At the r²SCAN level, Al7Ag2Ca3 (R-3m) shows an atomic volume of 20.2 Å^3/atom. Experimentally, it has a volume of 20.31 Å³/atom (diffraction). According to r²SCAN, Sn4Mn (I4/mmm) has a shear modulus μ of 26 GPa and a Young's modulus (Y) of 67 GPa. According to r²SCAN, Heusler MnCo2Si has a density of 7.67 g cm⁻³, a decomposition energy (negative if stable) of -123 meV atom⁻¹, an atomisation energy per atom of 4.81 eV per atom and an electronic DOS g(EF) of 0.28 per eV per atom. At the r2SCAN+rVV10 level, the C6ON4 (212) surface (P2_1/c) shows a surface formation energy of 0.17 J/m^2. According to r²SCAN, Fe4AlGe (P3m1) has a net spin moment of 1.57 Bohr magnetons per atom. At the HSE level, Ti2ON2 (P1) shows an atomic volume of 10.4 Å^3/atom. According to HSE, CdCu6GeS8 (F-43m) has an atomic volume of 18.8 Å^3/atom. At the the study of a defect (r2SCAN, along one configuration coordinate) level, K_La in zircon-type VLaO4 shows a full width at half maximum of the defect emission at 300 K of 0.51 eV and a Huang–Rhys parameter S of the defect center of 9.0. At the HSE06+D3 level, SnZnAg2S4 (I-4) shows an atomic volume of 22.2 Å^3/atom. At the r²SCAN level, the In4La (001) surface (Imma) shows a surface formation energy of 0.68 J/m^2. According to r²SCAN, the Pt2PdMg8 (123) surface (Immm) has a workfunction of 3.94 eV. At the r²SCAN level, In3TlS5 (C2/m) shows a net spin moment of 0.00 Bohr magnetons per atom. According to HSE, ordered Mg0.5Zn0.5SiAs2 (I-4) has an E_f of -0.32 eV per atom. According to HSE, ScHo3O6 (R-3) (remark: 4f levels left out) has a theoretical min. direct gap of 6.09 eV and a theoretical band gap with SOC of 6.06 eV. At the r2SCAN+rVV10 level, Nb3InO9 (P2_1/m) shows a density of 5.77 g cm⁻³, a decomposition energy (negative if stable) of 62 meV atom⁻¹ and an atomisation energy per atom of 6.44 eV per atom. At the r²SCAN level, IrPd2Be3 (P4/mmm) shows a net spin moment of 0.00 Bohr magnetons per atom.